Computed values

We ran DFT (PBEsol) on LaNa3S3 in R-3, No. 148 and found that its calculated VBM–CBM gap is 3.02 eV.

We ran DFT (r2SCAN) on La2Hf2O7 in P21 (remark: doubtful: two programs disagree under PBEsol) and found that its ΔEf is -3.81 eV/atom.

We ran rev-vdW-DF2 on Hg3Bi2S2Cl8 in C2/m, No. 12 and found that its V/N is 27.0 Å^3/atom. As measured, Hg3Bi2S2Cl8 (C2/m) has a volume of 26.40 Å³/atom (293 K, diffraction).

We ran DFT (PBEsol) on SrCdYTaO6 in F-43m, No. 216 (remark: doubtful) and found that its hole effective mass (harmonic mean over directions) is 0.598 m_0.

We ran PBEsol+D3 on KLiCd3O4 in Cm, No. 8 and found that its electron band mass is 0.21 m_0.

We ran DFT (LDA) on BaNbSbO6 in P312, No. 149 (remark: doubtful: it includes the strain energy of another functional's geometry) and found that its ΔEf is -2.62 eV/atom.

When LaTlS2 in Imma, No. 74 is calculated with DFT (r2SCAN), the electron band mass is 0.82 m_0.

We ran hybrid DFT (HSE06) on MgAg2MnO4 in P2/m, No. 10 ((001) in-plane biaxial strain of -0.75%) and found that its calculated VBM–CBM gap is 1.50 eV.

We ran PET-OMat-S (machine-learned potential) on Cs2RbRuF6 in I4/m and found that its lowest q = 0 optical phonon frequency ν_opt (minus sign if imaginary) is 29.94 cm⁻¹.

We ran DFT (r2SCAN) on LaTlTe2 in R-3m and found that its elastic constant C13 is 22.27 GPa, its elastic constant C33 is 45.52 GPa, its elastic constant C44 is 22.75 GPa, its ν (Hill average) is 0.264, its polycrystalline P-wave velocity is 2.874 km s⁻¹ and its polycrystalline transverse sound velocity is 1.629 km s⁻¹.

When Li2MnGeSe4 in I-42m, No. 121 is calculated with DFT (PBEsol), the ΔEf is -0.64 eV/atom.

When C6H8N10O10 in P-1 is calculated with rVV10 (remark: doubtful), the hole effective mass (harmonic mean over directions) is 2.720 m_0.

We ran hybrid DFT (HSE06) on CaRuO4 in I41/amd, No. 141 and found that its calculated min. direct gap is 2.544 eV and its maximum atom-resolved spin moment is 0.795 μB.

When Rh3Co5 in Pmm2, No. 25 is calculated with MACE-MPA-0 (machine-learned potential), the G_VRH is 97.97 GPa, the E_Hill is 255.0 GPa, the ν (Hill average) is 0.301, the polycrystalline P-wave velocity is 5.832 km s⁻¹, the polycrystalline transverse sound velocity is 3.109 km s⁻¹ and the elastic-constant Debye temperature TD is 447.3 K.

We ran LC-ωPBE on HfTiFe3Sb2 in Cm (Cm order) and found that its calculated VBM–CBM gap is 5.95 eV.

We ran DFT (r2SCAN) on TiNb15 in Pm-3m (+2.4% biaxial strain in the (110) plane, other dimensions held) and found that its average nearest-neighbor distance ⟨dNN⟩ is 2.872 Å, its shortest Ti–X distance (X in the first shell) is 2.905 Å and its maximum distance from Ti to its first-shell neighbors is 2.936 Å.

When MgBeSnPbP4 in Aem2 is calculated with DFT (r2SCAN), the configurational energy (I-4 ordering taken as zero) is 21.99 meV atom⁻¹.

When KZnCoH6 in P312 is calculated with DFT (PBEsol), the ρ is 2.987 g/cc, the average nearest-neighbor distance ⟨dNN⟩ is 1.671 Å, the lattice constant a is 4.404 Å, the c-axis lattice parameter is 5.608 Å and the mean distance d_avg of the 6 nearest atoms from the K site is 2.484 Å.

When Ru4NiCu3Al8 in Amm2, No. 38 ((010) in-plane biaxial strain of -1%) is calculated with DFT (PBEsol), the density of electronic states g(E) within roughly 0.4 eV on either side of the Fermi level is 0.360 states/eV per atom, the energy relative to the unstrained structure is 2.460 meV atom⁻¹ and the mean biaxial stress (tension positive) is -2.927 GPa.

We ran hybrid DFT (HSE06) on hexagonal InGaO3 in P63/mmc (+2.25% shear strain between [1-100] and [0001]) and found that its calculated min. direct gap is 3.517 eV, its energy relative to the unstrained structure is 1.871 meV atom⁻¹ and its tangential stress is 2.284 GPa. Experiment gives unstrained InGaO3 (β-Ga2O3 type, C2/m) a band gap of 3.3 eV (approximate).

We ran hybrid DFT (HSE06) on Ba10N4SeS3 in P1, No. 1 and found that its ΔEf is -1.17 eV/atom.

We ran AM05 on LuNiAl2 in Cmcm and found that its V/N is 16.4 Å^3/atom.

We ran revPBE0 on Ca6SnSiO2 in Fm-3m, No. 225 and found that its calculated VBM–CBM gap is 0.94 eV.

We ran HSE12 on ramsdellite TiO2 in Pnma, No. 62 and found that its calculated min. direct gap is 4.762 eV. In experiments on TiO2 (anatase, I41/amd), the smallest direct gap is 3.98 eV (experiment quoted from earlier work).

When LuNiC2 in P4/nmm, No. 129 is calculated with DFT (PBEsol), the V/N is 10.6 Å^3/atom.

We ran mBEEF on VW3O8 in Immm, No. 71 and found that its density of electronic states g(E) within roughly 0.4 eV on either side of the Fermi level is 0.401 states/eV per atom and its maximum atom-resolved spin moment is 0.000 μB.

We ran PBEsol+DMFT on FeCu2Al4 in I4/mmm, No. 139 and found that its maximum dynamically screened moment of a d shell in the paramagnetic state is 0.477 μB, its highest instantaneous on-site magnetic moment of the d electrons is 1.651 μB and its ratio of the quasiparticle effective mass to the band mass is 1.390.

When C10H12N2 in P21/c, No. 14 is calculated with non-SCC DFTB+LJ (tight binding), the calculated VBM–CBM gap is 5.67 eV.

When Hf5TiRh8In2 in P2/m, No. 10 ((100) in-plane biaxial strain of +1.2%) is calculated with HISS, the density of electronic states g(E) within roughly 0.4 eV on either side of the Fermi level is 0.433 states/eV per atom.

When Hf2Co6B in Fm-3m is calculated with MACE-MPA-0 (machine-learned potential) (remark: without LO-TO splitting), the highest optical phonon frequency at Γ is 571 cm⁻¹.

We ran HISS on MgErCu2 in Fm-3m (remark: not the ground state) and found that its magnetization M is 0.85 μ_B/atom.

When Ta5CoRu5Pt in Imm2, No. 44 (shear strain of +2.25% between the [010] and [001] directions) is calculated with DFT (PBEsol), the density of electronic states g(E) within roughly 0.4 eV on either side of the Fermi level is 0.775 states/eV per atom, the energy relative to the unstrained structure is 2.350 meV atom⁻¹ and the tangential stress is 2.340 GPa.